Computed values

According to r²SCAN+rVV10, In$_2$NaS$_3$(010) surface (Immm) has a work function of 3.62 eV.

At the r²SCAN level, TmOsH5 (Cmcm) shows a formation energy of -0.49 eV per atom.

At the r²SCAN level, SnCs$_2$H$_6$ (Fm$\bar{3}$m) shows a mass density of 3.63 g/cc, a ΔE vs. competing phases of 48 meV/atom and a cohesive energy of 2.17 eV per atom.

At the Meep, on r²SCAN with the gap of HSE06 level, ZnMgSrN$_2$ (P3) (gap: HSE06, wavelength: 193, period: 100, width: 27, height: 150) shows a polarization extinction ratio (PER) of the wire grid at 193 nm of 39.5 dB and a wire-grid transmission for the passed polarisation at 193 nm of 36 %.

According to phonons alone in r²SCAN, at 300 K, Ni$_4$YP$_2$ (P4$_2$/mnm) has an electron mean free path λ at 300 K (r2SCAN) of 3.8 nm.

According to r²SCAN+U, CuAg$_2$O$_4$ (Pc) has a mass density of 6.72 g/cc and a ΔE vs. competing phases of 26 meV/atom.

According to r²SCAN, Ag$_2$LiSb (Cmcm) has a G of 26 GPa and an E-modulus of 68 GPa.

At the r²SCAN level, Mo$_4$N$_2$H(10$\bar{1}$0) surface (P$\bar{3}$m1) shows a specific surface energy of 2.82 J m⁻².

According to r²SCAN, NbEuNaKO$_5$ (P4/nmm) has a mass density of 4.86 g/cc, a ΔE vs. competing phases of -18 meV/atom and a cohesive energy of 5.51 eV per atom.

According to r²SCAN, WAl$_2$O$_6$ (P4$_2$/mnm) has an ion-clamped dielectric constant (r²SCAN) of 4.49.

At the r²SCAN level, hexagonal Ni$_3$N(11$\bar{2}$1) surface (ISPIN = 1) shows a specific surface energy of 1.73 J m⁻².

When Cu3Ge (Pmmn) is measured, the work function is 4.47 eV (epitaxial film on sapphire, average value, Kelvin probe force microscopy). At the r²SCAN level, the (110) surface of Cu3Ge (Fm-3m) shows a work function of 4.78 eV.

At the r²SCAN+rVV10 level, Be$_2$MgB$_2$ (P$\bar{3}$m1) shows a bulk modulus K of 104 GPa.

At the Boltzmann equation in PET-MAD, on a structure that the potential relaxed and DFT didn't level, ordered Ga$_{0.75}$Al$_{1.25}$O$_3$ (Cm) (temperature: 300) shows a directionally averaged lattice contribution to the thermal conductivity at 300 K (MLFF + BTE) of 19.35 W/m·K, a largest principal value of the lattice thermal conductivity tensor at 300 K (machine learning interatomic potential, phonon BTE) of 27.87 W/m·K, a lowest directional lattice thermal conductivity at 300 K from the Boltzmann transport equation with a machine-learning interatomic potential of 14.05 W/m·K, an anisotropy factor κ$_{lat}$(max)/κ$_{lat}$(min) at T = 300 K from the BTE with MLIP force constants of 1.98, a κ$_L$,avg (300 K, isotopically pure, BTE, MLIP) of 19.55 W/m·K and a MLIP-predicted mean relative line width of the phonon modes at 300 K from the Peierls-Boltzmann equation of 0.93 %.

When PbSrO3 (Pnma) is measured, the formation enthalpy is -949.4 kJ/mol (powder, 298.15 K, isoperibol solution calorimetry in 6M HCl). According to HSE06, PbSrO$_3$ (R$\bar{3}$) has a formation energy of -1.70 eV per atom.

According to r²SCAN, La$_2$PbTe$_4$ (I$\bar{4}$2d) has a calculated minimum direct energy gap of 1.57 eV.

At the r²SCAN level, Ag$_3$Mg (R$\bar{3}$m) shows a mass density of 8.28 g/cc, a ΔE vs. competing phases of -5 meV/atom, a cohesive energy of 2.71 eV per atom and a Fermi-level density of states of 0.28 per eV per atom.

According to r²SCAN, TcZnO$_3$ (R3c) (temperature: 300) (remark: without scattering by spins) has a lattice thermal conductivity along the most conductive direction at 300 K (BTE, r2SCAN) of 5.00 W/m·K, a directionally averaged lattice thermal conductivity κ$_l$ at 300 K for a monoisotopic composition (Peierls–Boltzmann equation, r2SCAN) of 4.51 W/m·K, a κ$_{ph}$,a (300 K, r2SCAN BTE) of 4.22 W/m·K, a lattice thermal conductivity along the b axis at 300 K (BTE, r2SCAN) of 4.22 W/m·K and a lattice thermal conductivity κ$_L$ in the c direction at 300 K from the phonon BTE with the r2SCAN functional of 5.00 W/m·K.

According to r²SCAN+U, PtMn$_2$O$_6$ (Pbcn) has a bulk modulus K of 234 GPa.

According to r²SCAN+rVV10, MgGe$_2$B$_{12}$ (Pnma) has a magnetic moment of 0.00 Bohr magnetons per atom.

At the r²SCAN level, IrLaCaSr$_2$ (P4/mmm) shows a mass density of 4.50 g/cc, a ΔE vs. competing phases of 41 meV/atom, a cohesive energy of 3.64 eV per atom and a Fermi-level density of states of 0.65 per eV per atom.

According to r²SCAN+rVV10, TaNaSe$_2$(0001) surface (P6$_3$/mmc) (remark: may be polar) has a specific surface energy of 1.03 J m⁻².

According to r²SCAN, Co$_3$GeSi$_5$ (Cmce) has a width of the photon-energy range with indefinite permittivity of 0.00 eV, a chroma √(a*² + b*²) of 10, a color coordinate L* of 62, a CIE a* of 5, a b* color value (+ yellow, − blue) of -8 and a minimum plasma energy over polarizations of 2.73 eV.

According to AMSET (r²SCAN's bands fitted to HSE06's, with spin-orbit coupling), AlGa$_{12}$InN$_{14}$ (P3) has a ratio of POP to total scattering rate for holes in the pristine crystal at T = 300 K of 68 %, a thermoelectric power factor (PF) anisotropy ratio, best/worst axis, with hole doping optimized for the best axis (AMSET, T = 300 K) of 1.1, an AMSET best-axis power factor S²σ at optimal hole doping at 300 K of 30.9 μW/(cm K²), a σ (p = 10¹⁹ cm⁻³, 300 K, AMSET) of 47 S/cm and a hole mobility at p = 10¹⁹ cm⁻³ and 300 K (AMSET) of 29 cm²/(V s).

According to optB86b-vdW, Si(SO4)2 (P-3) has a mass density of 2.90 g/cc and a ΔE vs. competing phases of -18 meV/atom.

According to PBE0, SrAlGeO$_6$B (P$\bar{3}$) has a calculated minimum direct energy gap of 6.49 eV, a mass density of 4.27 g/cc and a ΔE vs. competing phases of 37 meV/atom.

According to a fit to the RPA's screening (on r²SCAN's bands), alpha-V2O5 (Pmmn) has a range-separation parameter of 1.32 Å⁻¹.

At the r²SCAN level, Li16Cu5Al11 (F-43m) shows a magnetic moment of 0.00 Bohr magnetons per atom.

At the Boltzmann equation in r²SCAN+U level, AlCr(BO3)2 (R-3) (temperature: 300) (remark: without scattering by spins) shows an average lattice thermal conductivity at 300 K (r2SCAN+U) of 41.4 W/m·K, a lattice thermal conductivity along the least conductive direction at 300 K (BTE, r2SCAN+U) of 37.20 W/m·K and a κ$_{lat}$ anisotropy ratio (max/min) at 300 K from BTE calculations using r2SCAN with a Hubbard U correction of 1.17.

At the HSE06 level, bixbyite In2O3 (Ia-3) (carriers: electrons) (remark: or more) shows a min[E$_{CB2}$(k) − E$_{CB1}$(k)] for k near the CBM (HSE06) of 3 eV.

According to r²SCAN, HfZrCu (P4/nmm) has a calculated band gap of 0.00 eV.

According to HSEsol, CsHgScSe3 (Cmcm) has a volume of 28.8 Å³/atom.